At the DFT (LDA) level, V3Sb2 in R-3m (remark: doubtful: it includes the strain energy of another functional's geometry) shows an enthalpy of formation of -0.16 eV/atom.
At the HSE06+BSE level, silicon carbide in P3m1, No. 156 (+2% uniaxial strain along [1-100]) shows a R at 589 nm of 21.24 % and a refractive index at a wavelength of 589 nm of 2.710. Experimentally, unstrained SiC (wurtzite, P63mc) has a refractive index of 2.648 (at 589.5 nm).
At the AM05 level, MgCd₂SSe₂ in Cmc2₁, No. 36 shows a calculated direct gap Eg,dir of 1.491 eV.
At the DFT-r2SCAN level, Pb₃Sn₂SSe₄ in R3m, No. 160 shows an enthalpy of formation of -0.56 eV/atom.
According to DFT-PBEsol, Hg₂Zn₅Se₇ in I-4m2, No. 119 (remark: without LO-TO splitting) has a top zone-centre optical mode of 232 cm⁻¹.
According to DFT-PBEsol, Ce₂Pt₄ZnSn₃ in P-4m2, No. 115 (-1.5% biaxial strain in the (110) plane) has a magnetic moment of 0.17 μB/atom.
At the DFT-r2SCAN level, ordered In₀.₂₅Ga₀.₇₅Sb₀.₇₅As₀.₂₅ in R3m, No. 160 shows a calculated direct gap Eg,dir of 0.192 eV.
According to DFT-HSE06, CaCrMoO₆ in Cm, No. 8 has a magnetic moment of 0.22 μB/atom.
According to DFT-r2SCAN, In3Ga4SbAs6 in Cm (-2% biaxial strain in the (001) plane) has a longest Ga bond length in the first coordination shell of 2.604 Å and an out-of-plane strain ε⊥ for the (001) orientation of 1.203 %.
At the MS1 level, KBaAgHfS4 in P-42c shows an enthalpy of formation of -1.38 eV/atom.
At the rev-vdW-DF2 level, Ta₃SBr₇ in Cm, No. 8 (-1.5% uniaxial strain along [010]) shows a 50th-percentile optical transition energy of 4.350 eV, an elastic strain energy of 1.876 meV/atom and an applied uniaxial stress (σ > 0 for tension) of -1.547 GPa.
According to AM05, ZrNbFe₂P₂ in Pmn2₁, No. 31 (remark: doubtful: the average over energy may be far from the value at the Fermi level itself, and can even change the other way) has a mean density of states in a window of roughly ±0.4 eV centred on EF of 0.657 states/eV per atom.
At the DFT-r2SCAN level, Mg2YSbO6 in R3 (+3.6% shear strain between [0001] and [1-100]) shows an elastic strain energy of 4.126 meV/atom and a τ of 3.108 GPa.
At the DFT-HSE06 level, chalcopyrite cadmium tin phosphide (+1.5% biaxial strain in the (001) plane) shows a calculated band gap Eg of 1.08 eV. Experiment gives unstrained CdSnP2 (I-42d) a band gap of 1.17 eV.
According to DFT-r2SCAN, W2Pt4Ni3 in C2/m (-1.2% uniaxial strain along [100]) has a mean density of states in a window of roughly ±0.2 eV centred on EF of 0.442 states/eV per atom, an elastic strain energy of 1.831 meV/atom and an applied uniaxial stress (σ > 0 for tension) of -3.493 GPa.
At the SevenNet-0 (machine-learned potential) level, ordered TiTa₀.₅Nb₀.₅Co₆ in P4/mmm, No. 123 (+1.6% uniaxial strain along [100]) shows an elastic strain energy of 0.825 meV/atom and an applied uniaxial stress (σ > 0 for tension) of 1.427 GPa.